{"formula": "rhombohedral Ca₂Mg₂Cd₂NiO₇", "sg": "R3̄m, No. 166", "xc": "r2SCAN", "shear elastic modulus [GPa]": 76, "Young's modulus [GPa]": 196}
{"formula": "trigonal ScGa₃N₄", "sg": "P3m1, No. 156", "xc": "r2SCAN", "formation energy [eV/atom]": -0.92}
{"formula": "Sr2Ca2MnTiGe2O12", "sg": "P1", "xc": "r2SCAN", "magnetic moment [μ_B/atom]": 0.00}
{"formula": "IrTe2", "sg": "C2/m", "case": "no spin", "xc": "r2SCAN+rVV10", "calculated Eg [eV]": 0.00, "lab value": "IrTe2 (C2/m): band gap 0 eV (a metal, no gap)"}
{"formula": "tetragonal CoBTe₃", "sg": "P4/nmm, No. 129", "xc": "r2SCAN+rVV10", "mean atomic volume [Å^3/atom]": 22.7}
{"formula": "trigonal SrW₃", "sg": "P3̄m1, No. 164", "xc": "r2SCAN", "remark": "the magnetic order is undecided", "maximum local magnetic moment [μ_B]": 0.11, "magnetization [T]": 0.00, "magnitude of the spin polarisation P at the Fermi energy [%]": 1}
{"formula": "trigonal V₂Mn₃Al", "sg": "P3̄m1, No. 164", "xc": "r2SCAN", "mean atomic volume [Å^3/atom]": 13.6}
{"formula": "orthorhombic vanadium(IV) oxide (VO₂)", "sg": "Pbca, No. 61", "xc": "r2SCAN+U", "ρ [g/cm3]": 4.47, "lab value": "VO2 (P21/c): density 4.654 g/cm³"}
{"formula": "α-Fe2O3", "sg": "R-3c", "xc": "r2SCAN", "maximum local magnetic moment [μ_B]": 3.70, "magnetization [T]": 0.00, "FM stabilisation energy against the most favourable competing order [meV per magnetic atom]": -398, "lab value": "ordered moment 5 μB (α, corundum, for Fe, approximate, neutron diffraction), saturation magnetisation 0.00264 T (hematite, 273 K, weak moment of canted antiferromagnet)"}
{"formula": "orthorhombic NdYSc₂O₆", "sg": "Pmc2₁, No. 26", "xc": "r2SCAN", "formation energy [eV/atom]": -3.82}
{"formula": "Y2Ni2S5", "sg": "Pnma", "xc": "r2SCAN+rVV10", "magnetic moment [μ_B/atom]": 0.00}
{"formula": "cubic Fe₄GaS₈", "sg": "F4̄3m, No. 216", "xc": "r2SCAN", "maximum local magnetic moment [μ_B]": 1.75, "magnetization [T]": 0.37, "magnitude of the spin polarisation P at the Fermi energy [%]": 100, "FM stabilisation energy against the most favourable competing order [meV per magnetic atom]": 7}
{"formula": "rhombohedral Ni₅O₈(0001) surface", "sg": "R3̄m, No. 166", "xc": "r2SCAN+U", "VBM depth below vacuum [eV]": 5.08}
{"formula": "trigonal MgAl₃O", "sg": "P3m1, No. 156", "xc": "r2SCAN", "mean atomic volume [Å^3/atom]": 13.5}
{"formula": "monoclinic Sc₂Fe₃Si₃", "sg": "C2/m, No. 12", "xc": "r2SCAN", "mean atomic volume [Å^3/atom]": 14.7}
{"formula": "triclinic MgFeCu₂", "sg": "P1̄, No. 2", "xc": "r2SCAN", "ρ [g/cm3]": 6.33, "signed distance to the hull of all other phases (positive above) [meV/atom]": 59, "cohesion energy [eV/atom]": 3.58, "density of states at the Fermi energy [per eV per atom]": 0.47}
{"formula": "rhombohedral Na₄Al₄Si₁₉", "sg": "R3c, No. 161", "case": "spin-unpolarized", "xc": "LAK", "mean atomic volume [Å^3/atom]": 21.3}
{"formula": "monoclinic LiCuPO₄", "sg": "P2₁/c, No. 14", "xc": "HSE06", "maximum local magnetic moment [μ_B]": 0.79, "magnetization [T]": 0.00, "FM stabilisation energy against the most favourable competing order [meV per magnetic atom]": -2.4}
{"formula": "rhombohedral Hg₃P₂I₂", "sg": "R3̄m, No. 166", "xc": "r2SCAN+rVV10", "formation energy [eV/atom]": -0.17}
{"formula": "monoclinic ZrWMoO₇", "sg": "Cm, No. 8", "xc": "r2SCAN+rVV10", "formation energy [eV/atom]": -2.57}
{"formula": "orthorhombic Ag₂ZrGa", "sg": "Pmm2, No. 25", "xc": "r2SCAN", "formation energy [eV/atom]": -0.24}
{"formula": "trigonal Ag₃Sn₆As", "sg": "P3, No. 143", "xc": "r2SCAN", "magnetic moment [μ_B/atom]": 0.00}
{"formula": "PdNbO4", "sg": "I4/mcm", "xc": "r2SCAN", "formation energy [eV/atom]": -1.75}
{"formula": "orthorhombic SrCa₂BiN₃", "sg": "Cmmm, No. 65", "xc": "r2SCAN", "ρ [g/cm3]": 4.87, "cohesion energy [eV/atom]": 3.97, "density of states at the Fermi energy [per eV per atom]": 0.313}
{"formula": "PbTiO4", "sg": "Pc", "xc": "r2SCAN+rVV10", "calculated Eg [eV]": 1.66}
{"formula": "monoclinic ditellurium bromide (Te₂Br)", "sg": "C2/m, No. 12", "xc": "r2SCAN+rVV10", "shear elastic modulus [GPa]": 9, "Young's modulus [GPa]": 24}
{"formula": "hexagonal V₂GaSn", "sg": "P6̄m2, No. 187", "xc": "r2SCAN", "mean atomic volume [Å^3/atom]": 19.0}
{"formula": "tetragonal MnAl₃(110) surface", "sg": "I4/mmm, No. 139", "xc": "r2SCAN", "electron work function [eV]": 4.35}
{"formula": "orthorhombic Sr₂Cu₂O₅", "sg": "Pbam, No. 55", "xc": "r2SCAN", "shear elastic modulus [GPa]": 66, "Young's modulus [GPa]": 167}
{"formula": "cubic ScCo₂Ge", "sg": "Fm3̄m, No. 225", "case": "j: 0.3, double counting: fixed, bands: pbesol, kelvin: 600", "xc": "PBEsol+DMFT at 600 K with J = 0.3 eV and a fixed double counting", "magnetic-ion PDOS normalized to the total DOS at the poorer DMFT gap edge (0 when the gap is absent or determined by a wide band) [%]": 0.00}
{"formula": "orthorhombic ZnInHfN₃", "sg": "Pca2₁, No. 29", "xc": "r2SCAN", "magnetic moment [μ_B/atom]": 0.00}
{"formula": "cubic Ba₃SrTi₂Re₂O₁₂", "sg": "Pn3̄m, No. 224", "xc": "r2SCANh", "magnetic moment [μ_B/atom]": 0.00}